Task: estimate the r²SCAN result for Ta3NbRu3Co (Amm2).
Answer: cell length a 3.074 Å, unit-cell edge length b 8.777 Å, unit-cell edge length c 9.137 Å, D_calc 13.45 g/cm³, average distance from each atom to its closest neighbor 2.610 Å and shortest Ta nearest-neighbour distance 2.495 Å

Q: What does GGA-PBEsol give for tetragonal Zr2Ti2BiSb (#107)?
A: The cell length a is 3.968 Å, the unit-cell edge length c is 15.66 Å, the D_calc is 8.199 g/cm³ and the average distance from each atom to its closest neighbor is 2.854 Å.

Q: What does GGA-PBEsol give for ferruccite (NaBF4) (#63) (-1.2% [001] uniaxial strain)?
A: The cell length a is 6.829 Å, the unit-cell edge length b is 6.194 Å, the unit-cell edge length c is 6.752 Å, the D_calc is 2.553 g/cm³, the average distance from each atom to its closest neighbor is 1.553 Å and the shortest Na nearest-neighbour distance is 2.270 Å.
When NaBF4 (Cmcm) is measured, a = 6.837, b = 6.262, c = 6.792 Å (diffraction, on the paper's own axes). When unstrained NaBF4 (ferruccite, Cmcm) is measured, the density is 2.49 g/cm³ (observed).

Task: estimate the GGA-PBEsol result for orthorhombic ZrMnPt2 (#47) (under biaxial strain of -0.5% in the (001) plane) (remark: not the ground state).
Answer: cell length a 3.937 Å, unit-cell edge length b 3.943 Å, unit-cell edge length c 3.953 Å, D_calc 14.51 g/cm³, average distance from each atom to its closest neighbor 2.786 Å and shortest Zr nearest-neighbour distance 2.786 Å

Task: estimate the rev-vdW-DF2 result for trigonal Ce2GeCl2 (#164).
Answer: cell length a 4.215 Å, unit-cell edge length c 9.057 Å, D_calc 5.050 g/cm³, average distance from each atom to its closest neighbor 2.898 Å, shortest Ge nearest-neighbour distance 2.962 Å and maximum distance from Ge to its first-shell neighbors 2.962 Å

Q: What does r²SCAN give for In3GaTe3Se (Cm) (-1.5% uniaxial strain along [010])?
A: The cell length a is 14.35 Å, the unit-cell edge length b is 4.241 Å, the unit-cell edge length c is 7.451 Å, the D_calc is 6.531 g/cm³, the average distance from each atom to its closest neighbor is 2.957 Å and the shortest Se nearest-neighbour distance is 2.882 Å.

Q: What does r²SCAN give for rhombohedral Sr2PtAl (#160) (under biaxial strain of -1.2% in the (0001) plane)?
A: The cell length a is 4.283 Å, the unit-cell edge length c is 25.35 Å, the D_calc is 4.914 g/cm³, the average distance from each atom to its closest neighbor is 2.898 Å, the shortest Al nearest-neighbour distance is 2.473 Å and the maximum distance from Al to its first-shell neighbors is 2.473 Å.

Task: estimate the r²SCAN result for KTaN2 (Fd-3m).
Answer: cell length a 8.851 Å, D_calc 4.753 g/cm³ and average distance from each atom to its closest neighbor 2.355 Å

Q: What does r²SCAN give for monoclinic Ba2Ca2Cd2AsPBi2 (#8)?
A: The cell length a is 18.76 Å, the unit-cell edge length b is 4.578 Å, the unit-cell edge length c is 7.294 Å, the D_calc is 5.849 g/cm³, the average distance from each atom to its closest neighbor is 2.981 Å and the conventional unit-cell parameter β is 90.18 °.

Task: estimate the r²SCAN result for trigonal Ga3AlNAs3 (#156).
Answer: cell length a 3.821 Å, unit-cell edge length c 12.55 Å, D_calc 4.967 g/cm³ and average distance from each atom to its closest neighbor 2.263 Å

Task: estimate the HSE result for zircon LuVO4.
Answer: cell length a 7.051 Å, unit-cell edge length c 6.223 Å, D_calc 6.223 g/cm³ and average distance from each atom to its closest neighbor 1.793 Å
When it is measured, a = 7.026, c = 6.231 Å (zircon) and the density is 6.266 g/cm³ (zircon-type, single crystal, 296 K, X-ray density, single-crystal X-ray diffraction).

Q: What does HSE give for rhombohedral GaAl4P2As3 (#160)?
A: The cell length a is 3.953 Å, the unit-cell edge length c is 48.42 Å, the D_calc is 3.531 g/cm³, the average distance from each atom to its closest neighbor is 2.406 Å, the shortest P nearest-neighbour distance is 2.370 Å and the maximum distance from P to its first-shell neighbors is 2.401 Å.

Task: estimate the PBE+U result for SrAgCoF6 (Cc).
Answer: cell length a 5.744 Å, unit-cell edge length b 10.01 Å, unit-cell edge length c 10.03 Å and conventional unit-cell parameter β 90.10 °

Task: estimate the r²SCAN result for orthorhombic LaPtAlGe (#63) (-1% [010] uniaxial strain).
Answer: cell length a 4.354 Å, unit-cell edge length b 17.80 Å, unit-cell edge length c 4.338 Å, D_calc 8.566 g/cm³, average distance from each atom to its closest neighbor 2.678 Å and shortest Ge nearest-neighbour distance 2.454 Å

Q: What does HSE give for hexagonal Ba2SrI6 (#189) (-0.8% [11-20] uniaxial strain)?
A: The cell length a is 9.171 Å, the unit-cell edge length c is 5.057 Å, the D_calc is 5.095 g/cm³, the average distance from each atom to its closest neighbor is 3.526 Å, the shortest Ba nearest-neighbour distance is 3.481 Å and the maximum distance from Ba to its first-shell neighbors is 3.767 Å.

Task: estimate the r²SCAN result for tetragonal Ba2TiRuO6 (#123).
Answer: cell length a 3.979 Å, unit-cell edge length c 8.038 Å, D_calc 6.781 g/cm³ and average distance from each atom to its closest neighbor 2.150 Å